cubic Ba2LaNbO6 [Fm-3m, cubic] was studied in PET-OMat-S (machine-learned potential), where its average volume per atom equals 16.9 Å³ per atom. As measured, Ba2LaNbO6 (C2/m) has a volume of 15.61 Å³/atom (300 K, diffraction).